Simulation summary

* MgGeO3 ilmenite: r2SCAN0 theoretical least direct gap 7.66 eV, density 5.09 g/cm³, energy above competing phases 9 meV/atom; vs observed: density 4.97 g/cm³ (ilmenite); MgGeO3 (Pbca): optical gap 5.68 eV (polycrystal, 295 K, diffuse reflectance)
* cubic CoZrF6 (Fm-3m): DFT-r2SCAN net moment 0.00 μB/atom
* CdZn2MnS4 (P3m1): DFT-r2SCAN density 4.12 g/cm³, energy above competing phases 30 meV/atom, cohesive energy 3.33 eV/atom
* LiSrCaFeN2 (P4_2/m): DFT-r2SCAN net moment 0.00 μB/atom
* LuYMgHg (F-43m): DFT-r2SCAN net moment 0.00 μB/atom
* Tm2TaOs3 (P6_3/mmc), spin polarization neglected: DFT-PBE shear modulus 18 GPa, Young's modulus 52 GPa
* KNaMo6Se6 (P-6): DFT-r2SCAN energy of formation -0.79 eV/atom
* CdCrO3(SO4) (P21): DFT-r2SCAN net moment 0.00 μB/atom
* Rh9Te (P4/nmm), spin polarization neglected: DFT-PBE density 10.74 g/cm³, cohesive energy 5.44 eV/atom, states at Fermi level 1.29 per eV per atom
* AgHgSBr (Pmma): r2SCAN+D3 volume 26.3 Å³/atom; vs observed: volume 26.49 Å³/atom (diffraction)
* RaSiN2 (Cmce): DFT-HSE06 theoretical band gap 3.81 eV
* Ce2MnFe3 (R-3m): DFT-r2SCAN volume 16.9 Å³/atom
* Fe4Co2NiIr (P4/mmm): DFT-r2SCAN lead of parallel spins over the best other order 181 meV per magnetic atom
* Na2Ni(SeO4)2·2H2O (P-1): r2SCAN+U volume 10.6 Å³/atom
* VCrP (P-62m): DFT-r2SCAN shear modulus 121 GPa, Young's modulus 303 GPa
* BeSiO3 (Ibca): DFT-r2SCAN theoretical least direct gap 6.47 eV
* Rb2HgBr4 (P2_1/m): r2SCAN+rVV10 shear modulus 4 GPa, Young's modulus 10 GPa
* GdCu3S3 (R-3): DFT-r2SCAN volume 17.7 Å³/atom
* Y2MnFe2Si5 (P4/mnc): DFT-PBEsol energy of formation -0.76 eV/atom
* Se (R-3): r2SCAN+D3 energy of formation 0.03 eV/atom; vs observed: Se (amorphous, vitreous): formation enthalpy 5 kJ/mol (298 K)
* scheelite-type KTcO4: DFT-HSE06 theoretical band gap 4.77 eV
* SrIF (P4/nmm): DFT-HSE06 theoretical band gap 5.53 eV
* Rb2FeVO5 (P2_1): DFT-r2SCAN volume 19.1 Å³/atom
* Sr2Ca4N3 (C2/m): r2SCAN+rVV10 net moment 0.00 μB/atom
* K2CaCuF6 (P4/mmm): DFT-r2SCAN theoretical band gap 0.65 eV
* BaFeSi2O6 (C2/c): r2SCAN+U largest atomic moment 3.52 μB, magnetisation 0.00 T, lead of parallel spins over the best other order -1 meV per magnetic atom
* LaIrSe3 (Pnma): r2SCAN+rVV10 net moment 0.00 μB/atom
* Na8Sr3MgNi4F24 (P1), element: Na: DFT-r2SCAN energy above rivals once emptied of Na 70 meV per atom
* Zr5Nb (P-62m): DFT-r2SCAN theoretical band gap 0.00 eV
* 2H graphite (C): r2SCAN+rVV10 energy of formation 0.00 eV/atom; vs observed: C (diamond, Fd-3m): formation enthalpy 1.9 kJ/mol, or 0.0197 eV/atom
* K5Te3 (I4/m): r2SCAN+rVV10 volume 37.0 Å³/atom; vs observed: volume 37.56 Å³/atom (diffraction)
* NASICON-type MnTi4(PO4)6: r2SCAN+U volume 12.8 Å³/atom